DFT results

Crystal	Symmetry	Case	Method	Volume [Å3/atom]	experiment
SnSi2	I4/mmm	-	PET-OMAD-S (machine-learned potential)	18.8	-
Li2FeO3	Cmc2_1	-	PET-OMat-S (machine-learned potential)	11.1	-
Co9Ag2Cu	Pm	-	EAM (force field)	12.3	-
HfSiO4	R-3m	-0.75% (0001) biaxial strain	PET-MAD-S 1.6 (machine-learned potential)	22.8	unstrained HfSiO4 (I41/amd): volume 10.73 Å³/atom (diffraction)
ZnHgSeTe	P3m1	-	MACE-MPA-0 (machine-learned potential)	30.2	-
Ni2InAs	Pmn2_1	-	DFT (r2SCAN)	14.9	-
ordered W0.25Mo0.75Se0.75S0.75Te0.5	Pm	+1.5% (001) biaxial strain	PBE+D3(BJ)	20.4	-
L12 InPt3	-	-	DFT-PBE	16.6	volume 15.86 Å³/atom (diffraction)
GaP	R-3m	-	GFN1-xTB (tight binding)	23.5	GaP (F-43m): volume 20.24 Å³/atom (diffraction)
NbVC2	P4/mmm	-	DFT-PBEsol	10.0	-
Ge5Se4Te	C2/m	at 0.5 GPa	DFT-PBEsol	22.1	-
ZrWSi	Ima2	-	RPBE	17.0	-
YAl2GaN4	Cmmm	-	DFT-PBE	10.5	-
ordered Zn2Ge0.5Si0.5O4	I-4	-	rigid-ion Morse (force field)	11.7	-
FeMg3S8	R-3	-	MACE-MPA-0 (machine-learned potential)	17.7	-
Zr2Ni	I4/mcm	-	DFT-PBEsol	17.7	volume 18.47 Å³/atom (diffraction)